First-principles data

* Nb4VSi3 (space group P-31m, No. 162): r²SCAN average volume per atom 15.4 Å³ per atom
* CuAlO2, doped with 10^16 cm⁻³ Li, grown at 1100 °C with anion share 0.7 and copper share 0 and 10^0 bar of hydrogen: VASP (PBEsol) (remark: hydrogen from H2 or its compound with the anion, whichever gives it the lower chemical potential) acceptor ionisation energy 0.541 eV, log₁₀ of the solubility C_sol in cm⁻³ 20.50, thermodynamic supersaturation -1.29 eV
* GaSb with 10^20 cadmium dopant atoms per cubic centimetre, synthesized at 400 °C with the anion share set to 0.65: VASP (PBEsol) log₁₀ of the valence-band hole concentration in cm⁻³ 20.00, acceptor ionisation energy 0.0115 eV, thermodynamic supersaturation -0.0268 eV
* PbTiO4 (space group P21212, No. 18): r²SCAN heat of formation -2.08 eV/atom
* Si: the Si(001) surface with 1 As, 1 P and 3 H added, structure 8e0396: r²SCAN ΔE vs. initial structure -0.42 eV
* BaNiAs (space group Cmce, No. 64): GGA-PBEsol heat of formation -0.81 eV/atom
* Ge2OS (space group P21, No. 4): r2SCAN+D4 average volume per atom 19.7 Å³ per atom
* palladium deposited at 0.3 monolayers per second on the (100) face of palladium at 510 K and +2% strain: VASP (PBE) surface diffusion barrier on terraces 0.761 eV, decimal logarithm of the island density per square centimetre 12.30, uncoated seed fraction at a nominal thickness of 1 ML 19.0 %, fraction of atoms exchanged into the seed layer 0.0 %
* NaLi2LaH6 (space group Fm-3m): GGA-PBE heat of formation -0.41 eV/atom
* hexagonal yttrium orthoaluminate: r2SCAN+rVV10 ρ 4.66 g/cm3, E_hull (compound itself excluded from the hull) 130 meV per atom, E_coh 6.91 eV/atom; vs experimental value: YAlO3 (orthorhombic, Pnma): density = 5.35 g/cm³ (single crystal, undoped)
* Tl knock-out event in InP at −1.5% lattice strain: VASP (LDA) minimum kinetic energy an atom needs to be displaced from its lattice site 11.0 eV, minimum incident electron energy to displace an atom 634 keV, formation energy of the Frenkel defect 4.79 eV, relaxation volume per defect pair -14.1 Å^3
* Mg3Ni7B2 (space group R-3m, No. 166): r²SCAN average volume per atom 11.6 Å³ per atom
* strontium magnesium pyrophosphate (space group C2/c, No. 15): r2SCAN+rVV10 magnetic moment per atom 0.00 μB/atom
* InAs–GaAs alloy (47% GaAs) doped with Zn to 10^20.11 cm⁻³, grown at 900 °C, anion share 0.65 and a hydrogen partial pressure of 10^−1 bar, with a post-growth anneal at 400 °C: HSE (33% exact exchange) defect energies in mass action log₁₀ of the valence-band hole concentration in cm⁻³ 19.99, thermodynamic supersaturation -0.00548 eV
* Nb2Mo2O11 (space group C2/m, No. 12): r2SCAN+rVV10 ρ 4.70 g/cm3, E_hull (compound itself excluded from the hull) 32 meV per atom, E_coh 6.24 eV/atom
* BaPd2Ga2 (space group P21/c, No. 14): r²SCAN ρ 7.09 g/cm3, E_hull (compound itself excluded from the hull) -5 meV per atom, E_coh 3.92 eV/atom, density of states at the Fermi energy 0.41 per eV per atom
* Y2Bi4O9 (space group C222): r²SCAN heat of formation -2.11 eV/atom
* perovskite strontium hafnium sulfide(001) (space group Pnma, No. 62): r2SCAN+rVV10 E_surf 0.83 J m⁻²
* βII-lithium orthovanadate: HSE calculated E_g 5.74 eV; vs experimental value: optical gap = 3.87 eV (single crystal, UV-visible transmission edge)
* alluaudite-type Na3In2(PO4)3: r²SCAN calculated E_g 4.22 eV
* SrAl4 (space group I4/mmm), (112) surface: r2SCAN+rVV10 E_surf 0.90 J m⁻²
* nordenskiöldine (CaSn(BO3)2): r2SCAN+U, scaled to measurement E_em(Mn²⁺) from r²SCAN+U 2.27 eV
* sodium stannate (space group C2/c, No. 15): r²SCAN K_0 94 GPa
* BaPoO3 (space group P21/m, No. 11): r²SCAN magnetic moment per atom 0.00 μB/atom